Calculated properties

Zr2Si in P63/mmc
functional: SevenNet-l3i5 (machine-learned potential)
V/N: 18.9 Å³/atom
expt.: Zr2Si (I4/mcm): volume = 19.39 Å³/atom (diffraction)